crystal  space group  system  lab value  theory  result
monoclinic S1 Sb2 Se3  Cm  -  -  HSE06+D3  computed Eg^dir 1.601 eV
TiSnPtS6  Cm  -  -  HSE06 hybrid DFT  computed Eg^dir 1.743 eV
rhombohedral Bi2 Ge1 Te4  R-3m  +2% biaxial strain in the (10-10) plane  unstrained Bi2 Ge1 Te4 (R-3m): band gap 0.18 eV  DFT-LDA  computed Eg^dir 0.701 eV
PbHfO3  P4mm  -  PbHfO3 (perovskite, Pbam): band gap 3.4 eV (optical measurement)  HSE06 hybrid DFT  computed Eg^dir 3.622 eV
Cu2SiSe3  Cmc21  -  -  MVS  computed Eg^dir 1.548 eV
rhombohedral Al1 O6 Sc3  R3  at 9 GPa  -  DFT-LDA  computed Eg^dir 4.452 eV
Ga2Al4N3P3  Cm  +2% biaxial strain in the (100) plane  -  HSEsol  computed Eg^dir 1.219 eV
Mg2TiO4  Imma  -  -  HSE06 hybrid DFT  computed Eg^dir 5.201 eV
RuO4  I-42m  -  -  rev-vdW-DF2  computed Eg^dir 2.469 eV
FePtAs6  C2/m  -  -  HSE06 hybrid DFT  computed Eg^dir 0.343 eV
C6H9N3S2  P21  +3% biaxial strain in the (001) plane  -  optB88-vdW  computed Eg^dir 1.864 eV
orthorhombic Br3 F1  Cmc21  at 6 GPa  -  rev-vdW-DF2  computed Eg^dir 1.318 eV
orthorhombic Bi1 F6 N1 S2  Cmmm  -  -  GW (G0W0@HSE06)  computed Eg^dir 5.645 eV
triclinic C8H22N2O20  P-1  at 4.5 GPa  C8H22N2O20 (P-1) at ambient pressure: optical gap 4.01 eV  DSH  computed Eg^dir 7.242 eV
C8H6N2O2Se4  P-1  on the lattice of C8H6N2O2S4  -  HSE06+D3(BJ)  computed Eg^dir 1.154 eV; directional harmonic mean hole mass ⟨1/mh*⟩⁻¹ 0.412 m0
rhombohedral Hg1 Mg4 Se2 Te3  R3m  -1.6% uniaxial strain along [11-20]  -  GW (G0W0@r2SCAN)  computed Eg^dir 1.755 eV
Ge3Si3N8  R3  -1.5% biaxial strain in the (0001) plane  -  HSE06 hybrid DFT  computed Eg^dir 4.970 eV
trigonal Al3 Cu3 S5 Se1  P31m  on the lattice of Sc3Cu3SeS5  -  HISS  computed Eg^dir 2.758 eV; directional harmonic mean hole mass ⟨1/mh*⟩⁻¹ 0.868 m0
orthorhombic C4H6N2S2Ge  Pmmn  -  -  HISS  computed Eg^dir 5.135 eV
tetragonal Ca2 O4 Ti1  P4122  -  -  AM05  computed Eg^dir 3.281 eV
trigonal Hf1 S3 Se5 Sn3  P3m1  -1% biaxial strain in the (0001) plane  -  rev-vdW-DF2  computed Eg^dir 0.870 eV
AlGa3P2As2  Cm  -  -  HSE06@PBE  computed Eg^dir 2.073 eV
orthorhombic Al1 As3 Ga3 P1  Pmm2  -1.5% uniaxial strain along [100]  -  r2SCANh  computed Eg^dir 1.937 eV
cubic Cu6 Mo1 S8 Sn1  F-43m  -  -  r2SCAN50  computed Eg^dir 4.370 eV